| Formula | Space group | Functional | Remark | Heat of formation [eV atom⁻¹] | observed |
|---|---|---|---|---|---|
| Pb2BeCd3Se6 | P3m1 | rVV10 | doubtful: it includes the strain energy of another functional's geometry | -0.41 | - |
| CsCl-type AlIr | - | DFT (LDA) | - | -0.94 | formation enthalpy = -185.5 kJ/mol, or -0.9613 eV/atom (powder, direct synthesis calorimetry) |
| Ru₅ZrSi₄ | P4/mmm, no. 123 | MACE-MPA-0 (machine-learned potential) | - | -0.63 | - |
| CdSiO3 | Pnma | MACE-MPA-0 (machine-learned potential) | - | -1.99 | CdSiO3 (phase not stated): formation enthalpy = -2.3509 eV/atom (298 K) |
| WS₂ | R3̄m, no. 166 | r2SCAN+SOC | doubtful: it includes the strain energy of another functional's geometry | -0.59 | WS2 (hexagonal, P63/mmc): formation enthalpy = -259.4 kJ/mol (298 K) |
| CdHf | P4/nmm, no. 129 | DFT-HSE06 | doubtful: it includes the strain energy of another functional's geometry | -0.09 | - |
| BAl₃P₂As₂ | Cmm2, no. 35 | MS1 | - | -0.44 | - |
| Ca2Au2AsSb | P3m1 | MACE-MPA-0 (machine-learned potential) | - | -0.83 | - |
| HfTiMoPd | P4mm | DFT (LDA) | doubtful: it includes the strain energy of another functional's geometry | -0.43 | - |
| Ir₃Cr | Pm3̄m, no. 221 | BEEF-vdW | - | -0.21 | - |
| GaAg₃Sr | I4mm, no. 107 | DFT-PBEsol | - | -0.22 | - |
| Mn₂TaB | Cmcm, no. 63 | DFT (LDA) | doubtful: it includes the strain energy of another functional's geometry | -0.50 | - |
| GaRh₂W | I4/mmm, no. 139 | MACE-MPA-0 (machine-learned potential) | - | -0.30 | - |
| Hf8NiCu3 | P4/mmm | PET-OMat-S (machine-learned potential) | - | -0.20 | - |
| RuSi₂ | P4/mmm, no. 123 | MACE-MPA-0 (machine-learned potential) | - | -0.42 | RuSi2 (phase not stated): formation enthalpy = -16 kcal/mol (298 K) |
| Al₄BNP₄ | R3m, no. 160 | DFT-r2SCAN | - | -0.56 | - |
| CrNb₂TiN₄ | R3m, no. 160 | RPA@PBEsol | doubtful: it includes the strain energy of another functional's geometry | -1.04 | - |
| NbTaLi₂O₆ | R3, no. 146 | DFT (LDA) | doubtful: it includes the strain energy of another functional's geometry | -2.98 | - |
| AuAgNa₂Te₂ | Amm2, no. 38 | PET-OMat-S (machine-learned potential) | - | -0.53 | - |
| Zr2AgAuIn4 | Amm2 | SOGGA | - | -0.30 | - |
| W2RuCu | P4/mmm | DFT-PBEsol | - | 0.19 | - |
| Pb₂CoFe₄ | R3̄m, no. 166 | DFT-r2SCAN | doubtful: it includes the strain energy of another functional's geometry | 0.38 | - |
| Ta₂IrGe₂ | C2/m, no. 12 | DFT-PBEsol | - | -0.28 | - |
| Hg₃Be₂S₄Se | Imm2, no. 44 | MS-PBEl | doubtful: it includes the strain energy of another functional's geometry | -0.38 | - |